Q: What does PET-OMat-S (machine-learned potential) give for orthorhombic Na2FeO4 (sodium ferrate(VI)) (space group Cmcm) ((001) in-plane biaxial strain of -0.8%) (remark: without LO-TO splitting)?
A: The highest phonon wavenumber at q = 0 (without LO–TO splitting) is 862 cm⁻¹.

Q: What does PBEsol0 give for 3C-carborundum (space group F-43m)?
A: The calculated direct gap Eg,dir is 6.491 eV.
In the lab, it shows a smallest direct gap of 6.0 eV (3C, 298 K).

Task: estimate the SevenNet-l3i5 (machine-learned potential) result for tetragonal InNaO (space group P4/mmm).
Answer: elastic stiffness coefficient c44 26.70 GPa, ν (Hill average) 0.139, longitudinal sound speed in the polycrystalline material 4.045 km s⁻¹, shear sound speed (polycrystalline) 2.621 km s⁻¹ and Debye temperature (elastic) 336.1 K

Task: estimate the PBEsol+D3 result for tetragonal MgO (magnesium monoxide) (space group P4/nmm).
Answer: volume 13.9 Å³/atom
Experimentally, MgO (Fm-3m) has a volume of 9.34 Å³/atom (diffraction).

Task: estimate the PBE result for tetragonal KMn4Sn2 (space group I4/mcm).
Answer: largest local spin magnetic moment μ_spin 2.250 μ_B

Q: What does PET-OMat-S (machine-learned potential) give for monoclinic LiFeS2 (space group C2/m) ((001) in-plane biaxial strain of +3%)?
A: The total energy per atom referenced to zero strain is 15.85 meV atom⁻¹ and the average in-plane stress (tensile positive) is 5.725 GPa.

Task: estimate the BLYP+D3 result for Cs2PbZnBr6 (space group Pmm2) (at 3 GPa).
Answer: volume 35.1 Å³/atom

Q: What does SCAN give for Co2Ni2SiGe (space group Pm) (+0.75% uniaxial strain along [001])?
A: The density of states within about 0.4 eV of the Fermi energy is 0.701 states/eV per atom.

Task: estimate the HSE06@PBE result for cubic double perovskite barium yttrium niobate.
Answer: calculated direct gap Eg,dir 4.829 eV
Measurements on it find a band gap of 3.8 eV (powder, diffuse reflectance).

Q: What does PBE give for orthorhombic Al3PN2 (space group Cmc21)?
A: The cell length a is 10.20 Å, the length of lattice vector b is 5.800 Å, the unit cell dimension c is 5.372 Å, the crystal density is 2.926 g cm⁻³, the mean distance to the closest neighbouring atom is 1.994 Å and the shortest N–neighbor distance in the first coordination shell is 1.918 Å.

Task: estimate the HSEsol result for a two-dimensional crystal of HfSnSe4.
Answer: WF 6.27 eV

Task: estimate the PBE result for monoclinic SnSiGe (space group Cm) ((100) in-plane biaxial strain of -0.8%).
Answer: volume 26.0 Å³/atom